crystal	symmetry	functional	volume [Å³/atom]	expt.
AlScO3	R3c, No. 161	r²SCAN	10	AlScO3 (Pnma): volume = 9.30 Å³/atom (293 K, diffraction)
MnYSi	Pnma, No. 62	r²SCAN	19	-
Ga6Fe6Ca	Immm, No. 71	r²SCAN	14	-
Ga4Y4O11	P1, No. 1	r2SCAN+rVV10	12	-
KAuSn	Pnma	r²SCAN	27	-
CrAl3Zn2O8	R-3m, No. 166	r2SCAN+U	10	-
CdSnI4	P2/m	HSE06+D3	36	-
PbCu2Er2	P4/mbm, No. 127	r²SCAN	21	-
CuBa2F6	Cmce, No. 64	r2SCAN+U	15	volume = 15.09 Å³/atom (diffraction)
full-Heusler MnRh2Ge	-	r²SCAN	14	-
AlInCu2S4	I-4, No. 82	HSE	20	-
Cd2Na3Cl7	Cmc2_1, No. 36	r²SCAN	24	-
Ho3OsO7	C2221	r²SCAN	13	-
Pr2BiN	P4/nmm	r2SCAN+rVV10	27	-
Pd3Hf2P3	Pnma, No. 62	r²SCAN	16	-
Nd6PrSe8	Fm-3m, No. 225	r2SCAN+rVV10	28	-